When BaPt2Ga2 (No. 139) is calculated with r2SCAN, from the optical spectrum, the ħω_p (Drude) is 5.43 eV. When zirconium vanadate (No. 58) is calculated with DFT-r2SCAN, the volume is 18.6 Å3/atom. When MgTiIr2 (Fm-3m) is calculated with DFT-r2SCAN, the crystal density is 13.02 g/cm3 and the cohesive energy is 6.02 eV atom⁻¹. We ran r2SCAN+rVV10 on hydrogen cyanide (No. 44) and found that its magnetic moment per atom is 0.00 Bohr magnetons per atom. When NaCa2Cu3Sb3 (No. 182) is calculated with DFT-r2SCAN, the magnetic moment per atom is 0.00 Bohr magnetons per atom. When SrPmAlO4 (No. 107) is calculated with DFT-HSE06 (remark: 4f levels left out), the calculated bandgap is 4.90 eV. We ran DFT-r2SCAN on Li2AuP (P63/mmc) and found that its formation energy is -0.65 eV atom⁻¹. We ran r2SCAN+rVV10 on TlOBr (No. 59) and found that its magnetic moment per atom is 0.00 Bohr magnetons per atom. We ran DFT (LDA) on CaSn3 (Pm-3m) (compare: mixture) and found that its DFT-LDA atomic volume is 24.85 Å3/atom and its LDA formation energy is -0.478 eV atom⁻¹. Experiment gives CaSn3 (Pm-3m) a volume of 26.49 Å³/atom (diffraction) and a formation enthalpy of -180 kJ/mol (give or take 0.044, at 298 K). When RbUCl6 (No. 148) is calculated with r2SCAN+rVV10, the crystal density is 3.82 g/cm3, the energy relative to competing phases is -74 meV/atom and the cohesive energy is 3.99 eV atom⁻¹. When RbCdZrF7 (Cmcm) is calculated with DFT-r2SCAN, the formation energy is -3.44 eV atom⁻¹. When zinc-blende cadmium telluride is calculated with DFT-r2SCAN, the calculated smallest direct band-gap energy Eg,dir is 1.16 eV. Experimentally, CdTe (F-43m) has a band gap of 1.5 eV (zinc blende). We ran DFT-PBEsol on hafnium indium carbide MAX phase and found that its crystal density is 11.67 g/cm3 and its electronic DOS g(EF) is 0.24 per eV per atom. As measured, it has a density of 11.57 g/cm³ (theoretical density from lattice parameters). We ran DFT-r2SCAN on titanium dioxide (No. 139) and found that its volume is 11.9 Å3/atom. When TiO2 (P42/mnm) is measured, the volume is 10.39 Å³/atom (300 K, diffraction). We ran DFT-r2SCAN on CsAg4Sb2 (No. 65) and found that its crystal density is 6.70 g/cm3, its cohesive energy is 2.60 eV atom⁻¹ and its electronic DOS g(EF) is 0.352 per eV per atom. When LiBe2AlC2 (No. 160) is calculated with DFT-r2SCAN, the formation energy is -0.12 eV atom⁻¹. We ran DFT-HSE06 on RbSbP2S6 (No. 4) and found that its calculated smallest direct band-gap energy Eg,dir is 3.33 eV. We ran DFT-r2SCAN on SmBiB2O6 (No. 2) (window: 950 1250) and found that its wavenumber of the most intense infrared band in the 950–1250 cm⁻¹ region is 958 1/cm, its maximum IR mode intensity (950–1250 cm⁻¹) is 1175 km/mol per formula unit, its total IR intensity per unit volume between 950 and 1250 cm⁻¹ is 19.70 km/mol per Å³, its IR intensity ratio I_max(950–1250 cm⁻¹)/I_total(full spectrum) is 11 % and its frequency of the highest optical mode at q = 0 neglecting LO–TO splitting is 1162 1/cm. We ran rev-vdW-DF2 on Pb3I4Br2 (No. 166) and found that its magnetic moment per atom is 0.00 Bohr magnetons per atom. We ran r2SCAN+rVV10 on S3Cl2 (C2) and found that its volume is 27.6 Å3/atom. When Ta2O3Cl4 (No. 62) is calculated with an optimally tuned hybrid with spin-orbit coupling, the calculated bandgap is 5.77 eV. When RbGeAsI6 (No. 146) is calculated with DFT-r2SCAN, the calculated bandgap is 1.26 eV. When HoCO2N (No. 9) is calculated with DFT-r2SCAN, the volume is 11.4 Å3/atom. When Cs2BrClF8 (No. 71) is calculated with DFT-r2SCAN, the volume is 19.1 Å3/atom.